formula  symmetry  case  functional  remark  result  measured
SnSi4Ge5  Imm2  -  MACE-MPA-0 (machine-learned potential)  -  Voigt–Reuss–Hill shear modulus 37.14 GPa; Hill-averaged Young's modulus 95.49 GPa; Poisson's ratio (Voigt–Reuss–Hill average) 0.286; empirically predicted hardness H$_{V}$ 5.608 GPa; v$_{L}$ (polycrystal) 5.382 km/s; isotropic aggregate V$_{S}$ 2.948 km/s  -
AuFe$_{2}$Ni$_{4}$Pd  P4/mmm  -  DFT (LDA)  -  mean density of states in a window of roughly ±0.2 eV centred on E$_{F}$ 1.064 states/eV per atom; near-E$_{F}$ spin polarization -72.30 %; Voigt–Reuss–Hill shear modulus 97.73 GPa; Hill-averaged Young's modulus 257.1 GPa; elastic tensor component C$_{11}$ 318.7 GPa; elastic tensor component C$_{12}$ 181.3 GPa  -
B$_{12}$Pu  Fm-3m  +1% strain applied along the [001] axis  DFT-HSE06  -  mean density of states in a window of roughly ±0.4 eV centred on E$_{F}$ 0.103 states/eV per atom; near-E$_{F}$ spin polarization 14.58 %; largest on-site spin moment 4.302 Bohr magnetons  -
AgTi$_{7}$  Fm-3m  -  N12  -  E$_{form}$ 0.1 eV/atom  -
GaPd$_{2}$Pt$_{6}$  Imm2  -  PET-MAD-S 1.6 (machine-learned potential)  -  E$_{form}$ -0.2 eV/atom  -
BaLa$_{2}$O$_{6}$Sn  R-3  -  DSH  -  calculated bandgap energy 6.3 eV  -
LiLuCl4  I41/a  +1.2% biaxial strain in the (100) plane  DFT-PBEsol  -  calculated bandgap energy 4.6 eV  -
Pt$_{3}$Sc$_{4}$Zn  P4/mmm  biaxially strained by +1.6% in the (001) plane, cell otherwise fixed  DFT-r2SCAN  -  mean nearest-neighbour distance 2.874 Å; shortest Sc–neighbor distance in the first coordination shell 2.862 Å; maximum distance from Sc to its first-shell neighbors 3.388 Å  -
AlBa$_{2}$P$_{2}$  Cmc2$_{1}$  -  DFT-PBEsol  doubtful  mean density of states in a window of roughly ±0.2 eV centred on E$_{F}$ 0.351 states/eV per atom  -
CoIr$_{2}$Sc  P4/mmm  -  vdW-DF2  -  volume 16 Å3/atom  -
C$_{15}$H$_{7}$Cl$_{2}$N$_{4}$O$_{2}$  P2$_{1}$/c  -  rVV10  doubtful: the gap is so narrow that the bands may be inverted  effective mass of electrons 0.91 m0  -
Ni$_{3}$Sb$_{4}$  C2/m  -  PBEsol+DMFT  -  largest local d moment surviving at long times in the paramagnet 0.058 Bohr magnetons; largest instantaneous d-electron local moment 0.965 Bohr magnetons; effective mass enhancement 1.183  -
As$_{2}$BaO$_{6}$  C2/c  -0.75% strain applied along the [001] axis  DFT-r2SCAN  -  harmonic mean of the directional hole effective masses 2.036 m0; strain energy E$_{s}$ 0.397 meV/atom; σ (uniaxial, tension positive) -1.022 GPa  -
SSeSn  Pbcm  -  r2SCAN+D3(BJ)  -  relative energy taking the Ima2 atomic ordering with 71% unlike-species pairs as zero -4.452 meV/atom  -
AlAs$_{6}$Ga$_{3}$In$_{2}$  C222  +3% (001) biaxial strain  DFT-HSE06  -  calculated minimum direct energy gap 0.730 eV; strain energy E$_{s}$ 13.47 meV/atom; direction-averaged in-plane stress σ$_{ip}$ (positive for tension) 2.887 GPa  -
FeHf$_{2}$Ir$_{3}$  Cmmm  +1.5% strain applied along the [001] axis  PBEsol+DMFT  -  calculated bandgap energy 0.0 eV  -
O$_{5}$Ta$_{4}$  I4/m  -  DFT-r2SCAN  -  mean density of states in a window of roughly ±0.2 eV centred on E$_{F}$ 0.298 states/eV per atom  -
CoCuF$_{6}$Rh  P312  up-up-down magnetic order  DFT-PBEsol  -  net magnetic moment μ 0.1 Bohr magnetons per atom  -
Ca$_{2}$O$_{6}$SbSc  P4/mmm  -  PET-OMat-S (machine-learned potential)  without LO-TO splitting  highest Γ-point phonon frequency 779 cm-1  -
BiInSe$_{6}$Zn$_{3}$  R3  -  SevenNet-0 (machine-learned potential)  without LO-TO splitting  highest Γ-point phonon frequency 197 cm-1  -
AlNi$_{3}$RuTi$_{3}$  R3m  -  DFT-r2SCAN  -  mean density of states in a window of roughly ±0.2 eV centred on E$_{F}$ 0.829 states/eV per atom  -
Al$_{2}$Ta  P6$_{4}$22  -  AM05  -  mean density of states in a window of roughly ±0.2 eV centred on E$_{F}$ 0.686 states/eV per atom  -
tetragonal scheelite BiO$_{4}$V  I4$_{1}$/a  -  DFT-PBEsol  -  volume 13 Å3/atom  BiO4V (Pbcn): volume = 13.46 Å³/atom (diffraction)
In5GaAlN7  R3m  -1% uniaxial strain along [0001]  PET-MAD-S 1.6 (machine-learned potential)  -  strain energy E$_{s}$ 1.371 meV/atom; σ (uniaxial, tension positive) -3.822 GPa  -
CoNiPt  P3m1  -1.5% (11-20) biaxial strain  DFT-PBEsol  -  mean density of states in a window of roughly ±0.2 eV centred on E$_{F}$ 1.155 states/eV per atom; mean Fermi velocity ⟨v$_{F}$⟩ 3.273 10⁵ m/s; near-E$_{F}$ spin polarization -69.89 %; largest on-site spin moment 1.799 Bohr magnetons; strain energy E$_{s}$ 8.298 meV/atom; direction-averaged in-plane stress σ$_{ip}$ (positive for tension) -7.267 GPa  -
AgAl$_{3}$Ti$_{2}$  P6$_{3}$/mmc  -  DFT-r2SCAN  -  density ρ 4.872 g/cm3; mean nearest-neighbour distance 2.651 Å; a 5.244 Å; lattice parameter c 8.144 Å; average of the 6 shortest interatomic distances from the Ag site 2.570 Å  -
MnFe8Pt3  P2/m  -  PET-OMat-S (machine-learned potential)  not the ground state  bulk elastic modulus 122 GPa  -
Au$_{2}$In$_{2}$Sc$_{3}$Zn$_{2}$  Cm  keeping the Sc$_{3}$Au$_{2}$Al$_{2}$Zn$_{2}$ lattice  DFT-PBEsol  -  mean density of states in a window of roughly ±0.2 eV centred on E$_{F}$ 0.576 states/eV per atom; Voigt–Reuss–Hill shear modulus 54.84 GPa; Hill-averaged Young's modulus 144.3 GPa; Poisson's ratio (Voigt–Reuss–Hill average) 0.315; v$_{L}$ (polycrystal) 4.663 km/s; isotropic aggregate V$_{S}$ 2.421 km/s  -
SeTeZr  C2/m  -  DFT-HSE06  doubtful: it includes the strain energy of another functional's geometry  E$_{form}$ -1.3 eV/atom  -
LiNbTe$_{2}$  P6$_{3}$/mmc  -  DFT-PBEsol  -  effective mass of electrons 0.45 m0  -
MoS$_{4}$Sr  I4$_{1}$/amd  -  vdW-DF-cx  -  calculated bandgap energy 1.0 eV  -
Hf$_{3}$S$_{4}$Te$_{2}$  P3m1  -  rev-vdW-DF2  -  E$_{form}$ -1.4 eV/atom  -